First-principles data

We ran GGA-PBEsol on F6Li2V [P-31m, trigonal] and found that its elastic constant C13 is 42.53 GPa, its elastic constant C33 is 133.3 GPa, its elastic constant C44 is 41.19 GPa, its largest spin moment on one atom is 0.969 μB, its Poisson's ratio (Hill average) is 0.251 and its longitudinal speed of sound in a polycrystal is 5.919 km/s.
We ran PET-OMat-S (machine-learned potential) on NbPt4Se8Te2 [P3m1, trigonal] (remark: doubtful: it includes the strain energy of another functional's geometry) and found that its formation energy is -0.42 eV per atom.
When hexagonal Mn3Sn is calculated with GGA-PBEsol, the bulk modulus is 172 GPa. Measurements on Mn3Sn (P63/mmc) find a bulk modulus of 64.5 GPa (hexagonal kagome, antiferromagnetic, single crystal, 300 K, resonant ultrasound spectroscopy).
We ran GGA-PBEsol on Cr5NiS8 [P2/m, monoclinic] and found that its density of states within about 0.4 eV of the Fermi level is 0.490 states/eV per atom, its spin polarisation near the Fermi level is 42.78 % and its largest spin moment on one atom is 2.761 μB.
When α-Al4C4Si (uniaxially strained by +2% along [0001]) is calculated with HSE, the calculated smallest direct gap is 2.698 eV, the energy relative to the unstrained cell is 5.239 meV/atom and the uniaxial stress, positive in tension is 7.397 GPa. In the lab, unstrained Al4C4Si (hexagonal wurtzite-type Al4C4Si, P63mc) shows a smallest direct gap of 3.2 eV (phase modulated spectroscopic ellipsometry).
We ran SOGGA11 on CoMoTaTi [Imm2, orthorhombic] and found that its magnetic moment is 0.04 μB per atom.
When SSn [P21/m, monoclinic] ((001) biaxial strain, ε = +2%) is calculated with rev-vdW-DF2, the volume is 25.0 Å³ per atom. In the lab, unstrained SSn (Pnma) shows a volume of 24.31 Å³/atom (diffraction).
When AlW5 [C2/m, monoclinic] is calculated with BEEF-vdW, the volume is 16.0 Å³ per atom.
When ordered Sc2Te0.75Se2.25 [C2, monoclinic] ((010) biaxial strain, ε = +3%) is calculated with HSE, the calculated smallest direct gap is 1.276 eV, the energy relative to the unstrained cell is 12.88 meV/atom and the mean in-plane stress, positive in tension is 2.616 GPa.
We ran GGA-PBEsol on NbCo2Si [Fm-3m] and found that its reflectance at 589 nm is 53.55 %, its extinction coefficient at 589 nm is 2.631, its refractive index at 193 nm is 1.742 and its extinction coefficient at 193 nm is 2.457.
We ran SG4 on As2In6N3P [P3m1, trigonal] and found that its density of states within about 0.4 eV of the Fermi level is 0.123 states/eV per atom.
When Ca3MoO6 [C2/m] is calculated with HSE, the volume is 13.1 Å³ per atom.